First-principles data

Cs2PdF6 in P-3m1 / DFT (r2SCAN) / volume 18.5 Å³ per atom [experiment: Cs2PdF6 (Fm-3m): volume 20.25 Å³/atom (diffraction)]
chalcopyrite CdGeAs₂ / PET-OMat-S (machine-learned potential) / volume 26.4 Å³ per atom
monoclinic Al₄RhIr in C2/m / HISS / volume 13.8 Å³ per atom
In2Se5S in P1, +2% uniaxial strain along [001] / DFT (LDA) / volume 26.0 Å³ per atom
hexagonal ZrTe in P6̄m2, -1.5% uniaxial strain along [11-20] / DFT-PBEsol / volume 23.1 Å³ per atom [experiment: unstrained ZrTe (P-6m2): volume 23.63 Å³/atom (diffraction)]
tetragonal MoV₅Si₂ in P4̄m2 / r2SCAN+SOC / volume 13.1 Å³ per atom
monoclinic K₂Fr₄I₅Br in C2/m / DFT-PBEsol / volume 51.7 Å³ per atom
Heusler GaCo₂Fe / SCAN+rVV10 / volume 11.2 Å³ per atom [experiment: volume 11.80 Å³/atom (diffraction)]
hexagonal PdYAs in P6₃mc / DFT (LDA) / volume 18.8 Å³ per atom
tetragonal GaZn₂Sc in P4/mmm / TPSS / volume 16.2 Å³ per atom
rhombohedral Al₄GaN₃As₂ in R3m / hybrid DFT (HSE06) / volume 15.2 Å³ per atom
tetragonal ReK₂RbO₄ in I4̄, -0.8% biaxial strain in the (001) plane / hybrid DFT (HSE06) / volume 19.8 Å³ per atom
rhombohedral Al₂Hf₃B₄ in R32, +0.8% uniaxial strain along [1-100] / DFT-PBEsol / volume 12.3 Å³ per atom
Sb2O2Se in I4/mmm / DFT (r2SCAN) / volume 16.9 Å³ per atom
orthorhombic CoLiO₂ in Pmmn / hybrid DFT (HSE06) / volume 7.9 Å³ per atom [experiment: CoLiO2 (R-3m): volume 8.04 Å³/atom (298 K, diffraction)]
tetragonal SnTiO₄ in I4̄m2, +3% biaxial strain in the (001) plane / DFT (LDA) / volume 12.6 Å³ per atom
tetragonal ordered InAs₀.₈Sb₀.₂ in I4̄m2 / hybrid DFT (HSE06) / volume 29.7 Å³ per atom
RbCu2AgTeSe in Cm / MACE-MPA-0 (machine-learned potential) / volume 31.9 Å³ per atom
rhombohedral Bi2Te3 in R-3m / HSE06+D3 / volume 34.6 Å³ per atom [experiment: volume 33.87 Å³/atom (diffraction)]
tetragonal Mg₃Ni₂Rh in P4/mmm / TM / volume 13.9 Å³ per atom
triclinic GaInAg₂SSe₃ in P1 / hybrid DFT (HSE06) / volume 25.8 Å³ per atom
monoclinic InCoO₄ in P2₁/c / DFT (r2SCAN) / volume 10.6 Å³ per atom
Ni3ZnC in Pm-3m, -0.8% biaxial strain in the (001) plane / DFT-PBEsol / volume 10.2 Å³ per atom
monoclinic Al₂In₂N₃Sb in Pm, +3% biaxial strain in the (100) plane / DFT (LDA) / volume 16.8 Å³ per atom
Na2CuGaF6 in C2/m / DFT-PBEsol / volume 14.2 Å³ per atom
trigonal ordered GaAs₀.₅Sb₀.₅ in P3m1, +1.2% uniaxial strain along [11-20] / DFT (LDA) / volume 25.2 Å³ per atom
cubic ZnBa₂SbO₆ in Fm3̄m / DFT-PBEsol / volume 13.5 Å³ per atom
monoclinic In₂AgS₃I in Cm / MACE-MPA-0+D3(BJ) (machine-learned potential) / volume 27.6 Å³ per atom
tetragonal Cu₂Mo₃ in I4/mmm / HSE12s / volume 14.1 Å³ per atom
Co4S3OCl4 in P3m1 / rVV10 / volume 16.9 Å³ per atom
cubic Ti₃P in Pm3̄n / TM / volume 14.6 Å³ per atom
cubic Cu₂Sb in Fm3̄m / DFT (r2SCAN) / volume 18.2 Å³ per atom [experiment: Cu2Sb (P4/nmm): volume 16.28 Å³/atom (diffraction)]